With PET-MAD-S 1.6 (machine-learned potential), we obtain for rock-salt ScN (Fm-3m) (+2.4% uniaxial strain along [110]) a volume of 11.4 Å³/atom. Measurements on unstrained ScN (Fm-3m) find a volume of 10.94 Å³/atom (diffraction).
With PBE+D3(BJ), we obtain for BaO (P4/nmm) (on the lattice of PbO) a lowest optical phonon at the zone centre (negative if imaginary) of 116.9 cm⁻¹.
Calculations on In4P2AsSb (R3m) with MACE-MPA-0+D3(BJ) (machine-learned potential) (remark: doubtful: the cell is unstable against strain in DFT) yield a bulk modulus of 58 GPa.
With GGA-PBEsol, we obtain for GaFe3N (Pm-3m) (remark: doubtful: a missing or small moment may come from starting with too little spin, or none) a density of states within about 0.2 eV of the Fermi level of 1.070 states/eV per atom.
Calculations on Cd5S4Te (I-4m2) (on the lattice of Hg5S4Te) with GGA-PBEsol yield a mean electron effective mass of 0.07 m_e.
With GGA-PBEsol, we obtain for zinc-blende TaN a density of states at the Fermi level of 0.707 states/eV per atom, a mean Fermi velocity of 3.625 10⁵ m/s and an energy relative to the P-62m structure of 555.5 meV/atom.
Calculations on AlGaIn6N8 (P3m1) (+3% biaxial strain in the (0001) plane) with GFN1-xTB (tight binding) yield an energy relative to the unstrained cell of 13.02 meV/atom and a mean in-plane stress, positive in tension of 4.189 GPa.
Calculations on SnZrSr2O6 (I4/m) with GGA-PBEsol yield a mean electron effective mass of 0.51 m_e.
Calculations on Ga3Ge2 (P4/mbm) (on the lattice of Hf3Ge2) with GGA-PBEsol (remark: doubtful) yield a density of states within about 0.2 eV of the Fermi level of 0.483 states/eV per atom.
With PBE0@PBE, we obtain for AsI3 (R-3) (+1% uniaxial strain along [1-100]) a calculated band gap of 3.50 eV. Experimentally, unstrained AsI3 (R-3) has a band gap of 2.31 eV (90 K, indirect, optical absorption).
With GGA-PBE, we obtain for RhFe3N (Pm-3m) (remark: doubtful) a longitudinal speed of sound in a polycrystal of 6.008 km/s, a transverse speed of sound in a polycrystal of 2.973 km/s and an elastic Debye temperature of 441.2 K.
Calculations on TiO2 (P63/mmc) with GGA-PBE yield a volume of 24.8 Å³/atom. In experiments on TiO2 (P42/mnm), the volume is 10.39 Å³/atom (diffraction).